First-principles data

PET-MAD-S 1.6 (machine-learned potential) run on L12 AuCu3 (Pm-3m) finished: ΔEf = -0.03 eV per atom [experiment: formation enthalpy = -29 kJ/mol, or -0.074 eV/atom (320 K)]
r2SCAN run on HfNiSi4 (R-3m) (remark: doubtful: it includes the strain energy of another functional's geometry) finished: ΔEf = -0.35 eV per atom